Calculated properties

Task: estimate the GGA-PBEsol result for ZrNi4In (F-43m, #216).
Answer: cell volume per atom 13 Å³ per atom

Task: estimate the GGA-PBEsol result for NiAs-type TiSb (started as P63/mmc).
Answer: cell volume per atom 21 Å³ per atom
When it is measured, the volume is 22.91 Å³/atom (diffraction).

Q: What does CHGNet 0.3.0 (machine-learned potential) give for Co2OS (P-6m2) (at 10 GPa)?
A: The cell volume per atom is 11 Å³ per atom.

Q: What does PBE+D3 give for SnO2 (P6222)?
A: The cell volume per atom is 23 Å³ per atom.
When SnO2 (P42/mnm) is measured, the volume is 11.92 Å³/atom (diffraction).

Task: estimate the PBE+D3(BJ) result for SnSSe (P21/m, #11).
Answer: cell volume per atom 24 Å³ per atom

Task: estimate the GFN1-xTB (tight binding) result for W3TaS4Se4 (P3m1) (+1.6% biaxial strain in the (0001) plane).
Answer: cell volume per atom 18 Å³ per atom

Task: estimate the SevenNet-l3i5 (machine-learned potential) result for Cd2HgZnS4 (P3m1, #156) (-3% uniaxial strain along [11-20]).
Answer: cell volume per atom 25 Å³ per atom

Q: What does GGA-PBE give for Pb2InNbO6 (Amm2, #38)?
A: The cell volume per atom is 15 Å³ per atom.

Task: estimate the CHGNet 0.3.0 (machine-learned potential) result for WP (P-6m2).
Answer: cell volume per atom 14 Å³ per atom
Experimentally, WP (Pnma) has a volume of 14.39 Å³/atom (diffraction).

Task: estimate the EAM (force field) result for FeCoPd (Imm2, #44).
Answer: cell volume per atom 13 Å³ per atom

Task: estimate the GGA-PBE result for mawbyite (H2PbFe2As2O10) (spins alternating (110) planes).
Answer: cell volume per atom 12 Å³ per atom
In the lab, H2PbFe2As2O10 (C2/m) shows a volume of 11.50 Å³/atom (diffraction).

Task: estimate the SevenNet-l3i5 (machine-learned potential) result for Cd2STe (P4/mmm).
Answer: cell volume per atom 25 Å³ per atom

Task: estimate the GGA-PBE result for GaAl4Sb5 (R3m).
Answer: cell volume per atom 30 Å³ per atom

Q: What does r2SCAN+rVV10 give for SnMoS4 (P-6m2, #187)?
A: The cell volume per atom is 20 Å³ per atom.

Task: estimate the PET-OMAD-S (machine-learned potential) result for Sn2Ge5Si (I-42m) (-2% biaxial strain in the (001) plane).
Answer: cell volume per atom 25 Å³ per atom

Task: estimate the GGA-PBEsol result for In3AlP3As (Amm2, #38).
Answer: cell volume per atom 25 Å³ per atom

Q: What does PET-OMat-S (machine-learned potential) give for Mg3ZnS4 (C2/m, #12) (+1.2% biaxial strain in the (010) plane)?
A: The cell volume per atom is 18 Å³ per atom.

Task: estimate the GGA-PBEsol result for MgS (P63mc, #186) (-2% biaxial strain in the (0001) plane).
Answer: cell volume per atom 22 Å³ per atom
Experimentally, unstrained MgS (Fm-3m) has a volume of 17.61 Å³/atom (diffraction).

Task: estimate the PET-OMAD-S (machine-learned potential) result for Ta2O5 (Pmmn) (+0.5% biaxial strain in the (001) plane) (remark: doubtful).
Answer: cell volume per atom 14 Å³ per atom
Measurements on unstrained Ta2O5 (Pmmm) find a volume of 12.73 Å³/atom (diffraction).

Q: What does GGA-PBE give for Cu2ScGaO4 (P-3m1, #164)?
A: The cell volume per atom is 12 Å³ per atom.

Q: What does GGA-PBE give for Sc2OsCo2Ga10 (P4/mbm, #127)?
A: The cell volume per atom is 16 Å³ per atom.

Q: What does GGA-PBEsol give for Li2VSe2 (Fmm2, #42)?
A: The cell volume per atom is 20 Å³ per atom.

Q: What does PBE+D3(BJ) give for In3GaSe4 (P3m1, #156) (+1% uniaxial strain along [11-20])?
A: The cell volume per atom is 28 Å³ per atom.

Task: estimate the DFT-LDA result for HgCdSTe (R3m) (+0.75% biaxial strain in the (10-10) plane).
Answer: cell volume per atom 29 Å³ per atom

Q: What does r2SCAN meta-GGA give for Ga7Te10 (R32, #155) (+2.4% uniaxial strain along [1-100])?
A: The cell volume per atom is 33 Å³ per atom.
As measured, unstrained Ga7Te10 (R32) has a volume of 31.10 Å³/atom (diffraction).

Q: What does GGA-PBE give for Pt4GeSi3 (P21/m, #11)?
A: The cell volume per atom is 16 Å³ per atom.

Task: estimate the optB88-vdW result for TiSi (Cmmm).
Answer: cell volume per atom 15 Å³ per atom

Q: What does PW91 give for CaMnBi2 (P4/nmm)?
A: The cell volume per atom is 28 Å³ per atom.
Experimentally, CaMnBi2 (P4/nmm) has a volume of 28.05 Å³/atom (diffraction).

Q: What does r2SCAN meta-GGA give for NaBaZrBiO6 (P4/nmm, #129) (-0.5% uniaxial strain along [110])?
A: The cell volume per atom is 14 Å³ per atom.

Task: estimate the MACE-MPA-0 (machine-learned potential) result for rutile TaO2 (P42/mnm, #136).
Answer: cell volume per atom 12 Å³ per atom
In the lab, TaO2 (I41/a) shows a volume of 11.31 Å³/atom (diffraction).

Q: What does PET-OMat-S (machine-learned potential) give for TiMoN (I-4m2, #119) (-0.8% biaxial strain in the (001) plane)?
A: The cell volume per atom is 12 Å³ per atom.

Task: estimate the PET-OMAD-S (machine-learned potential) result for PbGe3 (R3m, #160).
Answer: cell volume per atom 27 Å³ per atom